Simulation summary

PBEsol predicts that rhombohedral silver chromium selenide (AgCrSe2) (R3m) (ferromagnetic configuration) has a lattice constant a of 3.683 Å, a lattice constant c of 20.68 Å, a density of 6.518 g/cm³ and a mean distance to the nearest neighbour of 2.506 Å. As measured, AgCrSe2 (R3m) has a = 3.68, c = 21.217 Å (powder X-ray diffraction).
SevenNet-0 (machine-learned potential) gives monoclinic SnPb3CGe3 (Cm) a lowest optical phonon at the zone centre (negative if imaginary) of 20.18 cm⁻¹.
PBE predicts that rhombohedral KNbO3 (R3m) has a lowest optical phonon at the zone centre (negative if imaginary) of 173.8 cm⁻¹ and a mean electronic relative permittivity of 5.125. Experiment gives KNbO3 (Amm2) an electronic permittivity of 4.69.
PBEsol gives orthorhombic iron cobalt nickel boride (FeCoNi2B2) (Fmm2) (shear strain of +2.25% between the [100] and [010] directions) a density of states within about 0.2 eV of the Fermi level of 0.931 states/eV per atom, a spin polarisation near the Fermi level of -37.64 % and a largest spin moment on one atom of 1.955 μB.